Computed values

PET-OMat-S (machine-learned potential) predicts that Ag2 Ba1 Se2 (space group I41/amd) (remark: without LO-TO splitting) has a highest phonon wavenumber at q = 0 (without LO–TO splitting) of 234 cm⁻¹.
AM05 gives B1 AlN (biaxially strained by -3.6% in the (001) plane) (remark: without LO-TO splitting) a highest phonon wavenumber at q = 0 (without LO–TO splitting) of 617 cm⁻¹. In experiments on AlN (F-43m), the highest zone-centre phonon is 646 cm⁻¹ (film, infrared spectroscopic ellipsometry).
r2SCAN meta-GGA gives As2 Ga1 In3 Sb2 (space group Pmm2) (remark: without LO-TO splitting) a highest phonon wavenumber at q = 0 (without LO–TO splitting) of 223 cm⁻¹.
DFT (PBEsol) predicts that Hg2 Pd3 (space group C2/m) (using the Hg2Ag3 cell parameters) (remark: without LO-TO splitting) has a highest phonon wavenumber at q = 0 (without LO–TO splitting) of 131 cm⁻¹.
DFT-LDA gives ZnCd3STe3 (space group P3m1) (remark: without LO-TO splitting) a highest phonon wavenumber at q = 0 (without LO–TO splitting) of 281 cm⁻¹.
r2SCAN meta-GGA gives Cu1 Rh1 Te4 (space group P2/m) (-1.6% [100] uniaxial strain) (remark: without LO-TO splitting) a highest phonon wavenumber at q = 0 (without LO–TO splitting) of 221 cm⁻¹.
rVV10 predicts that Al2 Ge4 O11 (space group P-1) (using the Al2Si4O11 cell parameters) (remark: without LO-TO splitting) has a highest phonon wavenumber at q = 0 (without LO–TO splitting) of 1082 cm⁻¹.
DFT (PBEsol) predicts that Cu2 Ni1 Sn1 (space group P4/mmm) (remark: without LO-TO splitting) has a highest phonon wavenumber at q = 0 (without LO–TO splitting) of 226 cm⁻¹.